{"formula": "monoclinic Li2ZrO3", "sg": "No. 15", "xc": "BEEF-vdW", "average volume per atom [Å³/atom]": 10.4}
{"formula": "α-As2Te3", "xc": "r²SCAN0", "lattice parameter a [Å]": 15.202, "b-axis length [Å]": 3.975, "c-axis lattice parameter [Å]": 10.268, "unit cell parameter beta [degrees]": 92.62, "experiment": "a = 14.342, b = 4.016, c = 9.89 Å (300 K, powder X-ray diffraction, on the paper's own axes)"}